Simulation summary

BEEF-vdW predicts that a slab model of the (11-20) surface of Co3Cu (parent-cubic {110} orientation, thickness of about 7 Å, with replacement of the outermost copper by platinum) has a net spin moment of 1.30 μB/atom.
DFT-HSE06 gives FeInRh2 (space group Fm-3m, no. 225) a net spin moment of 1.25 μB/atom.
DFT-HSE06 gives the (100) surface of Co3Si (space group I4/mmm) (3.5 Å film) a net spin moment of 1.25 μB/atom.
DFT-PBEsol predicts that the (110) facet of caesium hexachlororuthenate(IV) (space group Fm-3m, no. 225) (thickness t = 3.6 Å) has a net spin moment of 0.22 μB/atom.
r²SCAN+rVV10 predicts that MnSb2O6 (space group P-31m) has a net spin moment of 0.56 μB/atom. When it is measured, the saturation moment per atom is 0.5444 μB (powder, in a saturating field, 2.4 K, pulsed-field magnetisation up to 25 T).
PBEsol+SOC gives Co3Fe2Mn (space group Cmmm, no. 65) a net spin moment of 2.01 μB/atom.
DFT-HSE06 gives the (101) surface of MnIr2Al3 (space group P4/mmm) (11.2 Å film) a net spin moment of 0.58 μB/atom.
TASK predicts that the (100) surface of UIr2Si2 (space group P4/nmm) (8.1 Å film) (remark: not the ground state) has a net spin moment of 0.47 μB/atom.
DFT-HSE06 gives the (100) facet of Co7IrNi2 (space group C2/m, no. 12) (thickness t = 12.5 Å) a net spin moment of 1.61 μB/atom.
HSE03 gives a slab model of the (10-10) surface of CoO6Pt2 (thickness ≈ 13 Å, indices referred to the ordered cell) a net spin moment of 0.26 μB/atom.
r²SCAN+D3(BJ)-ATM predicts that the (100) surface of VAlO3 (space group P21/m) (9.8 Å film) (remark: not the ground state) has a net spin moment of 0.40 μB/atom.
DFT-PBEsol predicts that the (100) surface of Nb2Fe (space group I4/mcm) (6.0 Å film) has a net spin moment of 0.09 μB/atom.
LDA+U predicts that Co(dca)2 (space group P4_2/mnm, no. 136) has a net spin moment of 0.27 μB/atom.
rev-vdW-DF2 gives Cl8K2O2OsRu (space group P-1, no. 2) (remark: doubtful: it relaxed to a cell whose proportions differ from the given one's by over 8%) a net spin moment of 0.14 μB/atom.
DFT-PBEsol predicts that the (110) facet of FePdZr2 (space group P4/mmm, no. 123) (thickness t = 6.8 Å) has a net spin moment of 0.02 μB/atom.
mBEEF gives the (110) surface of Cr3Si4 (space group I4/mmm) (4.3 Å film) a net spin moment of 0.27 μB/atom.